Within SevenNet-0 (machine-learned potential), a neutral Sn vacancy in SnSiO4 (Pc) (relative to the pure elements, supercell of 24 atoms) is found to have a ΔEf of 9.5 eV.
Within MACE-MPA-0 (machine-learned potential), the (110) facet of alpha-SnS (slab thickness = 7.6 Å) is found to have a specific surface energy of 0.3 J/m^2.
Within PBE+D3(BJ), Sb substituting for Se (4-fold site) in K4SrSe2F2 (P4/mmm) (12.5% Sb) is found to have a total spin moment per cell of 1.001 Bohr magnetons.
ZnHgS2 (Cm) was studied in r²SCAN, where its formation energy from the elements equals -0.6 eV/atom.
Mo6GaSb (Pm-3) was studied in PBE, where its lattice parameter a equals 5.039 Å.
Within PET-MAD-S 1.6 (machine-learned potential), the (111) facet of bcc Mo (slab thickness = 6.3 Å) is found to have a specific surface energy of 3.3 J/m^2. Measurements on Mo (bcc, Im-3m) find a mean surface energy of 2.2 J/m².
Within LDA, the (100) facet of rutile GeO2 (slab thickness = 11.2 Å) is found to have an IP of 8.5 eV.
Within LDA, an atomically thin sheet of C (R-3m) (1 ML) (remark: doubtful) is found to have a work function φ of 4.5 eV. Measurements on C (graphene, P63/mmc) find a work function of 4.6 eV (monolayer).
A (101) thin film of PdPt (approximately 11 Å thick, {111} in cubic notation, with nickel replacing the outermost palladium) was studied in PBE, where its work function φ equals 5.3 eV.
AgCu (R-3m) was studied in PET-OMAD-S (machine-learned potential), where its formation energy from the elements equals 0.1 eV/atom.
Y4HfZrSi2O14 (Cm) was studied in LDA, where its mean Hf–neighbor distance (4 nearest neighbors) equals 1.943 Å and its mean Zr–neighbor distance (4 nearest neighbors) equals 1.959 Å.
Within PBE, the (010) surface of Si2N2O (Cmc21) (8.3 Å film) is found to have an IP of 6.5 eV.